First-principles data

We ran PBE on Cd2SeTe [R3m] and found that its volume is 32.9 Å³/atom.

We ran PBEsol on Ag₂GeO₂ [#15] (+3% uniaxial strain along [001], other dimensions held) and found that its mean distance to the nearest neighbour is 1.996 Å, its shortest distance from O to its first shell of neighbours is 1.919 Å and its longest distance from O to its first shell of neighbours is 2.258 Å.

When Pb2Rh2O5 [P4/mmm] is calculated with PBEsol, the volume is 13.5 Å³/atom.

When GeS₂ [#137] (-1.5% biaxial strain in the (001) plane) is calculated with LDA, the calculated band gap is 0.95 eV. As measured, unstrained GeS2 (phase not stated) has a band gap of 3.4 eV.

We ran PET-OMAD-S (machine-learned potential) on TiVGe₂Si₂ [#22] and found that its volume is 14.0 Å³/atom.

We ran r2SCAN on Hf₃Nb₂C₅ [#166] (at 2.5 GPa) and found that its lattice constant a is 3.221 Å, its lattice constant c is 39.52 Å, its density is 10.96 g/cm³, its mean distance to the nearest neighbour is 2.270 Å, its shortest distance from C to its first shell of neighbours is 2.254 Å and its longest distance from C to its first shell of neighbours is 2.300 Å.

We ran PET-OMAD-S (machine-learned potential) on KAu₃NI [#156] and found that its elastic constant C44 is 8.51 GPa.

We ran rev-vdW-DF2 on ZrGeCSi [#156] (remark: doubtful: it includes the strain energy of another functional's geometry) and found that its formation energy is -0.12 eV/atom.

We ran HSE06 on SrSnO3 [Pm-3m] (on the lattice of SrTiO3) and found that its calculated band gap is 5.06 eV. In experiments on unstrained SrSnO3 (Pnma), the band gap is 4.16 eV.

We ran PET-OMat-S (machine-learned potential) on Hf₃V₂CN₄ [#166] and found that its lowest optical phonon at the zone centre (negative if imaginary) is 76.17 cm⁻¹.

We ran rev-vdW-DF2 on NbVN₂ [#44] and found that its density of states within about 0.4 eV of the Fermi level is 0.179 states/eV per atom.

We ran r2SCAN on CuAl5 [P-3m1] and found that its density of states within about 0.4 eV of the Fermi level is 0.339 states/eV per atom.

We ran MACE-MPA-0 (machine-learned potential) on ZrSiO₄ [#31] and found that its formation energy is -2.96 eV/atom. Experimentally, ZrSiO4 (phase not stated) has a formation enthalpy of -2033.4 kJ/mol (298 K).

When ZrN [#194] is calculated with LDA, the volume is 11.6 Å³/atom. When ZrN (Fm-3m) is measured, the volume is 11.99 Å³/atom (diffraction).

We ran PBE on B4 MgO and found that its lowest optical phonon at the zone centre (negative if imaginary) is 187.1 cm⁻¹, its mean electronic relative permittivity is 2.982, its long-wavelength refractive index (mean over directions) is 1.727 and its birefringence (extraordinary less ordinary index) is 0.028. Experiment gives MgO (Fm-3m) a refractive index of 1.74 (mean index). Experiment gives MgO (NaCl type, Fm-3m) an electronic permittivity of 2.95 (infrared reflectivity oscillator fit).

We ran optB88-vdW on a sheet of W2S3Se (-0.5% uniaxial strain in its plane, at right angles to a shortest lattice vector) (remark: doubtful) and found that its electron affinity is 3.62 eV.